diniobium pentoxide (Pmmn, orthorhombic) | DFT (LDA) | volume 13.6 Å³ per atom [expt.: Nb2O5 (C2/c): volume = 11.91 Å³/atom (diffraction)]
lanthanum bismuth aluminum oxide LaBiAl2O6 (I-42m, tetragonal) | PBE0@PBE | calculated smallest direct gap 4.737 eV
cesium lithium cobalt fluoride CsLiCoF4 (P4/mmm, tetragonal) | HSE03 | net magnetic moment 0.00 μB per atom
Rb3LiV2O7 (C2221) | PBE+U | net magnetic moment 0.00 μB per atom
intermetallic Cr2CoGa (Fm-3m, cubic), at 3 GPa | DFT-PBE | net magnetic moment 1.46 μB per atom
Pb3C2Ge (Cmc2_1, orthorhombic), at 2 GPa | DFT-PBEsol | calculated band gap 0.00 eV
Mo4Te7S (Cm) | rev-vdW-DF2 | lattice constant a 28.59 Å | lattice constant b 3.486 Å | lattice constant c 6.032 Å | density 7.396 g/cm³ | mean distance to the nearest neighbour 2.651 Å | β of the conventional cell 102.1 °
lanthanum metaborate (C2, monoclinic) | LAK | mean electron effective mass 0.84 electron masses
In6PAs2Sb3 (Cm, monoclinic) | DFT-r2SCAN | lattice constant a 5.873 Å | lattice constant b 5.861 Å | lattice constant c 18.28 Å | density 6.517 g/cm³ | mean distance to the nearest neighbour 2.778 Å | β of the conventional cell 90.04 °
YAl2 (Fd-3m), on the lattice of CaAl2 | AM05 | density of states within about 0.2 eV of the Fermi level 0.597 states/eV per atom
TiPtNi2Si4 (Pm) | DFT-PBEsol (remark: doubtful: it includes the strain energy of another functional's geometry) | formation energy -0.49 eV per atom
AuCu3-type ScIn3 | PET-MAD-S 1.6 (machine-learned potential) | volume 22.6 Å³ per atom [expt.: volume = 22.18 Å³/atom (diffraction)]